DFT results

crystal; space group; functional; result; experimental value
Rb3GdSc2O6; No. 122; DFT-HSE06; "calculated direct band gap 4.71 eV; calculated Eg (with SOC) 4.65 eV"; -
Mg3Al2N4; No. 194; DFT-HSE06; "calculated direct band gap 3.30 eV; mass density 2.97 g/cm^3; decomposition energy (negative if stable) 63 meV atom⁻¹"; Mg3Al2N4 (hexagonal): density 3.05 g/cm³
pyrochlore Sn2Nb2O7; -; DFT-HSE06; "calculated direct band gap 1.76 eV; calculated Eg (with SOC) 1.52 eV"; band gap 2.3 eV (powder, diffuse reflectance absorption edge)
Sr13Bi6O4; Cm; DFT-r2SCAN; calculated direct band gap 1.04 eV; -
La3ScO6; No. 14; DFT-HSE06; "calculated direct band gap 5.95 eV; calculated Eg (with SOC) 5.87 eV; mass density 6.10 g/cm^3; decomposition energy (negative if stable) 94 meV atom⁻¹"; -
LiGeSi2As3; No. 62; DFT-HSE06; calculated direct band gap 1.80 eV; -
MgFeRu3Os2Al2Si7; No. 2; DFT-HSE06; "calculated direct band gap 0.92 eV; calculated Eg (with SOC) 0.83 eV"; -
TaO(AsO4); No. 85; DFT-HSE06; "calculated direct band gap 5.93 eV; mass density 6.31 g/cm^3; decomposition energy (negative if stable) 41 meV atom⁻¹"; -
RbK6Li5Ba5Zn6GeF36; No. 8; r2SCAN0; "calculated direct band gap 6.61 eV; mass density 4.54 g/cm^3; decomposition energy (negative if stable) 42 meV atom⁻¹"; -
delafossite CuAlO2; R-3m; DFT-r2SCAN; calculated direct band gap 2.86 eV; -
wurtzite BeS; No. 186; r2SCAN+rVV10; calculated direct band gap 5.60 eV; -
NaSrSb; F-43m; DFT-HSE06; "calculated direct band gap 2.30 eV; calculated Eg (with SOC) 2.08 eV"; -
InSbO2F4; No. 14; DFT-HSE06; "calculated direct band gap 3.12 eV; calculated Eg (with SOC) 3.11 eV"; -
ZrTeO5; No. 14; DFT-HSE06; calculated direct band gap 4.23 eV; -
pyrochlore Hg2Ta2O7; -; DFT-HSE06; "calculated direct band gap 2.73 eV; calculated Eg (with SOC) 2.01 eV"; band gap 1.8 eV
AgCu2AsS4; No. 121; HSE06+D3; "calculated direct band gap 1.57 eV; calculated Eg (with SOC) 1.56 eV; mass density 4.83 g/cm^3; decomposition energy (negative if stable) -3 meV atom⁻¹"; -